Simulation summary

[r2SCAN meta-GGA] ordered Mg0.5Cd0.5Te (No. 115): lattice thermal conductivity in its best direction at 300 K by the Boltzmann equation in r2SCAN = 6.21 W/(m K), rise in the lattice thermal conductivity in r2SCAN at 300 K with one isotope of each element = 2.4 %
[r2SCAN meta-GGA] ordered In1.5Ga0.5O3 (No. 206): density = 6.91 g/cm³, energy above competing phases = 39 meV/atom, cohesive energy = 4.58 eV/atom
[r2SCAN meta-GGA] V8InC4 (vanadium indium carbide) (No. 12): formation energy = -0.51 eV/atom
[HSE06 hybrid DFT] PdSO4 (P42/m): lattice thermal conductivity in its best direction at 300 K by the Boltzmann equation in HSE06 = 13.86 W/(m K)
[HSE06 hybrid DFT] CN (No. 58): calculated band gap = 5.36 eV
[DFT (PBEsol)] TiO (titanium oxide) (No. 189): resistivity at 300 K = 23.7 μΩ cm [lab value: TiO (α-TiO (NaCl type), Fm-3m): resistivity = 281 μΩ cm (298 K, high-temperature phase, quenched from 1100 C)]
[HSE06 hybrid DFT] Ca2(O2)F2 (C2/m): calculated band gap = 5.81 eV
[r2SCAN meta-GGA] ilmenite TiCoO3: volume = 10.2 Å³/atom [lab value: volume = 10.31 Å³/atom (diffraction)]
[Ziman's formula (on r2SCAN's electron-phonon coupling, with PBEsol's spin-orbit correction)] TaMo8 (I4/mmm), spin-orbit: if heavy: rise of the phonon-limited resistivity with temperature at 300 K in r2SCAN, with any correction for spin-orbit coupling = 0.380 % per K
[perturbation theory (r2SCAN)] Al2Si2O7 (No. 15): electronic permittivity, as AMSET was given it = 2.7
[r2SCAN meta-GGA] KCuZrTe3 (potassium copper zirconium telluride) (No. 62): calculated band gap = 0.27 eV
[Boltzmann transport at a constant relaxation time (r2SCAN's bands fitted to HSE06's, with spin-orbit coupling)] CaBi2Te4 (calcium bismuth telluride) (No. 166), temperature: 600, bands: hse06, doping: 21: peak power factor with holes at 600 K for 10 fs = 6.8 μW/(cm K²), peak power factor with holes at 600 K for 10 fs along the best axis = 9.4 μW/(cm K²), ratio of the best axis's peak power factor with holes at 600 K to the worst axis's at that doping = 5.5
[r2SCAN+rVV10] BaSCl (No. 71): volume = 31.9 Å³/atom
[Boltzmann equation in the hybrid HSE06, with Sb's mass set to 24.3] wurtzite-derived Mg2SbN3, temperature: 300, grain: 50, mass of: Sb, mass: 24.3: mean lattice thermal conductivity in grains of 50 nm at 300 K by the Boltzmann equation in HSE06, with one element's mass changed = 21.25 W/(m K)
[r2SCAN meta-GGA] intermetallic Sr2Ag (No. 12): density = 3.93 g/cm³, energy above competing phases = 7 meV/atom, cohesive energy = 2.34 eV/atom, states at Fermi level = 0.77 per eV per atom
[r2SCAN+DMFT at 600 K with no U on the anions] Ta2VO6 (tantalum vanadium oxide) (No. 136): photon energy at which an insulator's absorption reaches 5 per μm by DMFT = 2.4 eV, solar absorptance of an insulator's 200 nm film by DMFT = 23 %, absorption coefficient at 633 nm by DMFT = 0.0 per μm, reflectance at 633 nm by DMFT = 18 %, gap of the paramagnet in DMFT's optics = 2.0 eV